DFT results

DFT-PBEsol predicts that Pb2SnTiO6 in P4/mmm (at 9 GPa) has an average volume per atom of 12.2 Å^3/atom.
PBE0 predicts that TiO2 in P3221 has a calculated E_gap of 5.63 eV. In experiments on TiO2 (anatase, I41/amd), the band gap is 3.3 eV (298 K, stated as direct).
SevenNet-0 (machine-learned potential) gives Ta5MoC6 in C2/m a bulk elastic modulus of 318 GPa.
revPBE gives Ni2In3 in P-3m1 a calculated E_gap of 0.00 eV.
DFT-PBEsol predicts that Sn3SiO8 in R-3 (remark: without LO-TO splitting) has a highest optical phonon frequency at Γ of 708 cm⁻¹.
MACE-MPA-0 (machine-learned potential) predicts that Sr4As2O in I4/mmm has an E_form of -1.65 eV atom⁻¹.
optB88-vdW gives paraelectric LiNbO3 (+1% uniaxial strain along [1-100]) (remark: doubtful) a hole conductivity effective mass (directional harmonic mean) of 1.804 m_0.
DFT-r2SCAN gives ordered PbZnSe0.5Te1.5 in Pmmm a density of states within about 0.2 eV of the Fermi energy of 0.246 states/eV per atom.
DFT-r2SCAN gives Cu2GeSe3 in Cm a calculated E_gap of 0.00 eV. When Cu2GeSe3 (Imm2) is measured, the band gap is 0.78 eV.
MACE-MPA-0 (machine-learned potential) predicts that NiAu2CdZn4 in R-3m (remark: without LO-TO splitting) has a highest optical phonon frequency at Γ of 175 cm⁻¹.
HSE06@PBE gives a sheet of Sb2Te3 an electron affinity χ of 4.16 eV.
DFT-PBE gives Mn3NiSb3As5 in Pm (remark: not the ground state) an average Mn-site bond length (6 nearest neighbors) of 2.481 angstrom.